- tetragonal TlInSe2 (space group I4/mcm): DFT (r2SCAN) volume per atom 28.9 A^3/atom [experiment: volume 27.90 Å³/atom (diffraction)]